Benchmark for K2ZnS2 (Ibam)

### Band gap
| source | value | notes |
|---|---|---|
| r²SCAN+rVV10 | 3.30 eV | calculated |
| r²SCAN+D4 | 3.22 eV | calculated |
| r2SCAN | 3.29 eV | calculated |
| optB86b-vdW | 2.62 eV | calculated |
| TM | 2.85 eV | calculated |
| an optimally tuned hybrid with spin-orbit coupling | 4.91 eV | calculated |
| HSEsol | 3.78 eV | calculated |
| HSE06 | 3.82 eV | calculated |
| DD-RSH-CAM | 4.88 eV | calculated |
| PBEsol | 2.70 eV | calculated |
| lab | 3.9 eV | optical gap, powder, diffuse reflectance |